CaAlCrO4 (space group Pnma, no. 62)
functional: r2SCAN meta-GGA
formation energy: -3.01 eV/atom

MnP-type iridium monosilicide (space group Pnma, no. 62)
functional: r2SCAN meta-GGA
formation energy: -0.73 eV/atom
experiment: formation enthalpy = -127.6 kJ/mol (powder, high-temperature mixing calorimetry)